Calculated properties

Crystal; Symmetry; Functional; Remark; ΔEf [eV atom⁻¹]; expt.
PbBiScTe4; I-4m2; AM05; doubtful: it includes the strain energy of another functional's geometry; -0.46; -
Mn2AsCl; P4mm; rev-vdW-DF2; -; -0.16; -
SbTaBi2F2; P-6m2; PBE+D3(BJ); -; -0.68; -
Zn3MgO4; Imm2; SevenNet-0 (machine-learned potential); -; -1.72; -
AlGa2As2Sb; P3m1; PET-OMat-S (machine-learned potential); -; -0.28; -
Nb6CP5; P2/m; PET-OMat-S (machine-learned potential); -; -0.61; -
K2TaCl6; Fm-3m; SevenNet-l3i5 (machine-learned potential); -; -1.67; formation enthalpy -1684 kJ/mol (powder, 298.15 K, National Bureau of Standards evaluation of thermochemical measurements)
AsTaCl8; P2; PET-OMat-S+D3(BJ) (machine-learned potential); -; -1.38; -
Cd2SeTe; R-3m; DFT (PBEsol); -; -0.35; -
SnPbO2S; I4mm; DFT (PBEsol); -; -0.89; -
Be4CdS4Te; R3m; PET-OMat-S (machine-learned potential); -; -0.79; -
NaSn2As2; R-3m; DFT (PBEsol); -; -0.25; -
Cr3NbN4; P4/mmm; DFT (PBE); -; -0.54; -
Mg2Zn3O5; I-4m2; MACE-MPA-0+D3(BJ) (machine-learned potential); -; -2.08; -
SnGeO4; P-421m; DFT (PBEsol); -; -1.75; -
CSi2O6; C222; r2SCAN+D3(BJ); doubtful: it includes the strain energy of another functional's geometry; -2.19; -